Simulation summary

Task: estimate the LAK result for rock salt RbH.
Answer: unit-cell edge length a 5.954 Å
In the lab, it shows a = 6.052 Å (rock-salt).

Task: estimate the optB88-vdW result for FeSi-type MnSi.
Answer: unit-cell edge length a 4.528 Å
When it is measured, a = 4.557 Å (cubic).

Q: What does r2SCAN+D3 give for GdScS₃ (space group Pnma)?
A: The unit-cell edge length a is 7.036 Å, the length of lattice vector b is 9.456 Å and the unit cell dimension c is 6.369 Å.
In experiments on it, a = 7.036, b = 9.457, c = 6.383 Å (diffraction, on the paper's own axes).

Task: estimate the HSE06+D3 result for skutterudite LaRu₄Sb₁₂.
Answer: unit-cell edge length a 9.133 Å
Experimentally, LaRu4Sb12 (Im-3) has a = 9.278 Å (filled skutterudite).